Simulation summary

| Formula | Space group | Functional | Formation enthalpy [eV/atom] | experimental value |
|---|---|---|---|---|
| pyrochlore thulium dititanate | - | r2SCAN | -3.7 | - |
| Dy5Sb3 | P63/mcm | r²SCAN+rVV10 | -1.1 | - |
| AuCrTe4 | P2/m | r²SCAN+rVV10 | -0.2 | - |
| CuLuS3Sr | Cmcm | r2SCAN | -1.9 | - |
| perovskite FeMn2O6Sb | - | r²SCAN+U | -1.8 | - |
| Ba3O9Rh2Ru | R3m | r2SCAN | -2.0 | - |
| Ag2MnO6Te | R3 | r²SCAN+U | -1.1 | - |
| zabuyelite (dilithium carbonate) | - | r2SCAN | -2.0 | formation enthalpy = -1215.9 kJ/mol, or -2.1003 eV/atom (298 K) |
| La4O30Si4Ti9 | C2/m | r²SCAN+U | -3.4 | - |
| Ca2SnBr6 | P-31m | r²SCAN+rVV10 | -1.8 | - |
| Ba3N6Si2Sr2 | C2/c | r2SCAN | -1.2 | - |
| InSTe | Cmcm | r²SCAN+rVV10 | -0.5 | - |
| BeHg3S4 | I-42m | r2SCAN | -0.4 | - |
| Ag2Cs2S4Ti | P42/mcm | r²SCAN+rVV10 | -1.2 | - |
| CeO6Ti2 | C2/c | r2SCAN | -3.4 | CeO6Ti2 (C2/m): formation enthalpy = -2949 kJ/mol (298 K, oxide melt drop solution calorimetry) |
| MgO8V3 | Cm | r²SCAN+U | -2.5 | - |
| InK2NaP2 | Ibam | r²SCAN+rVV10 | -0.6 | - |
| GeTe4Zr | Cmc21 | r²SCAN+rVV10 | -0.6 | - |
| CeMo6S8 | R-3 | r2SCAN | -1.1 | - |
| GaNa3S3 | P21/c | r2SCAN | -1.2 | - |
| CsLaNb2O7 | P4/mmm | r2SCAN | -3.1 | - |
| GdKNaO5Ta | P4/nmm | r2SCAN | -3.0 | - |
| germanium(II) sulfide (GeS) | P21/m | r²SCAN+rVV10 | -0.2 | GeS (orthorhombic, Pnma): formation enthalpy = -69 kJ/mol |
| In2CrF5 | P-1 | r²SCAN+U+rVV10 | -2.4 | - |